Computed values

* TlAsTe₂ (space group R3m): DFT (PBEsol) elastic tensor component C44 23.72 GPa, Poisson's ratio (Voigt–Reuss–Hill average) 0.284, longitudinal sound velocity vl (polycrystalline) 2.946 km s⁻¹, speed of sound (shear waves, polycrystal) 1.618 km s⁻¹, Debye temperature from elastic constants 173.6 K
* Sn6SiO8 (space group F-43m), at 7.5 GPa: MACE-MPA-0 (machine-learned potential) volume 15.9 A^3/atom; vs expt.: Sn6SiO8 (P63mc) at ambient pressure: volume = 18.77 Å³/atom (diffraction)
* Sn₃Se₄Te₂ (space group P3̄m1): LDA (VWN) mean density of states in a window of roughly ±0.2 eV centred on EF 0.257 states/eV per atom
* RbNaH₂Cl₄ (space group I422): DFT (PBEsol) (remark: doubtful) mh* (harmonic average over directions) 1.303 m_e
* Ta2WTi3 (space group Amm2): DFT (PBEsol) K0 163 GPa
* Nb₄TaCN₄ (space group P6̄m2): PET-OMat-S (machine-learned potential) elastic tensor component C44 176.5 GPa, Poisson's ratio (Voigt–Reuss–Hill average) 0.236, longitudinal sound velocity vl (polycrystalline) 7.898 km s⁻¹, speed of sound (shear waves, polycrystal) 4.642 km s⁻¹, Debye temperature from elastic constants 684.6 K
* CrWF₆ (space group R3̄): HSE06 hybrid DFT (remark: doubtful: it includes the strain energy of another functional's geometry) ΔEf -2.59 eV atom⁻¹
* Ca4Nb2O9 (space group P63/m): DFT (PBEsol) volume 13.7 A^3/atom
* NaCa2AsO (space group P4/mmm): DFT (PBEsol) (remark: doubtful) static dielectric constant 25.1
* ordered Mg₀.₄Cd₀.₆S (space group R3̄m), (101̄0)-plane biaxial strain: +2%: r2SCAN meta-GGA lowest zone-center optical phonon frequency (negative if imaginary) 46.42 cm⁻¹, average electronic part of the relative permittivity 6.444, directionally averaged long-wavelength refractive index 2.538
* lithium hexafluorotantalate (space group C2/m): r2SCAN meta-GGA volume 14.1 A^3/atom
* Ta₆NiPt (space group Pm3̄): HSE06 hybrid DFT (remark: without LO-TO splitting) maximum zone-center phonon frequency (no LO-TO splitting) 279 cm⁻¹
* ScAg₃As₂O₈ (space group C2/m), under uniaxial strain of +3% in the [010] direction: TM theoretical Eg^dir 1.123 eV
* InAl₃BAs₅ (space group R3m): PET-OMat-S (machine-learned potential) (remark: without LO-TO splitting) maximum zone-center phonon frequency (no LO-TO splitting) 607 cm⁻¹
* RbAlPH (space group P6₃mc), (0001)-plane biaxial strain: -3%: B3LYP+SOC theoretical Eg^dir 3.473 eV, strain energy per atom 14.41 meV per atom, average of the two in-plane principal stresses (tension taken as positive) -3.566 GPa
* Ca₆HfO₈ (space group Fm3̄m): r2SCAN+D3(BJ) lowest zone-center optical phonon frequency (negative if imaginary) 123.7 cm⁻¹, average electronic part of the relative permittivity 3.398, directionally averaged long-wavelength refractive index 1.843, optical anisotropy Δn (ne − no) 0.000
* HfZrTi₂N₄ (space group I4/mmm): DFT-LDA (remark: doubtful: it includes the strain energy of another functional's geometry) ΔEf -2.10 eV atom⁻¹
* Bi₃SbS₄Br₄ (space group P1), (100)-plane biaxial strain: -1.2%: DFT-LDA volume 25.8 A^3/atom
* O3-type sodium cobalt oxide: DFT (PBEsol) mh* (harmonic average over directions) 4.274 m_e, arithmetic mean of the Voigt and Reuss shear moduli 93.16 GPa, VRH-averaged elastic modulus E 232.2 GPa, elastic tensor component C11 334.5 GPa, elastic tensor component C12 94.35 GPa, elastic tensor component C13 78.05 GPa
* ordered Si₀.₅Ge₀.₅C (space group P4̄m2): r2SCAN meta-GGA calculated density 4.665 g/cm^3, average nearest-neighbor distance 1.915 Å, mean nearest-neighbour (NN) distance of silicon for a coordination number of 4 1.896 Å, mean nearest-neighbour (NN) distance of germanium for a coordination number of 4 1.969 Å
* Hf₃S₄Te₂ (space group P3̄m1): r2SCAN+rVV10 elastic tensor component C33 35.41 GPa, elastic tensor component C44 9.85 GPa, Poisson's ratio (Voigt–Reuss–Hill average) 0.220
* BaCa₂C₃N₆ (space group C2/m): DFT (PBEsol) mean nearest-neighbour (NN) distance of calcium for a coordination number of 6 2.462 Å, mean nearest-neighbour (NN) distance of barium for a coordination number of 6 2.754 Å
* Cs₂GeCl₅Br (space group I4mm): PET-OMat-S (machine-learned potential) K0 8 GPa
* GaB₄P₄Sb (space group I4̄): DFT (PBEsol) mh* (harmonic average over directions) 0.359 m_e, arithmetic mean of the Voigt and Reuss shear moduli 111.4 GPa, VRH-averaged elastic modulus E 261.8 GPa, elastic tensor component C11 263.7 GPa, elastic tensor component C12 58.11 GPa
* Na3Li2InO4 (space group C2): HSE06 hybrid DFT ΔEf -1.43 eV atom⁻¹
* MgCdHgSeTe₂ (space group P1): PET-OMat-S (machine-learned potential) volume 33.3 A^3/atom
* BaAu₂Ga₂ (space group I4/mmm), under uniaxial strain of +1.5% in the [001] direction: r2SCAN meta-GGA a-axis lattice constant 4.554 Å, unit-cell parameter c 11.24 Å, calculated density 9.555 g/cm^3, average nearest-neighbor distance 2.814 Å, d_min(Ga–first shell) 2.631 Å, longest Ga–X distance (X = first-shell neighbor) 2.631 Å
* Ba2CN2Cl2 (space group C2/m): WC electron effective mass 0.48 m_e
* MgScIrCu (space group F4̄3m): DFT-LDA volume 15.1 A^3/atom
* ScZr₂PdCu₂Al₃ (space group Amm2): r2SCAN meta-GGA volume 16.9 A^3/atom
* CaYAu₂Ge₂ (space group P3̄m1): HSE06 hybrid DFT ΔEf -0.78 eV atom⁻¹
* MgZr₃ (space group Fmmm): HSE12s volume 22.6 A^3/atom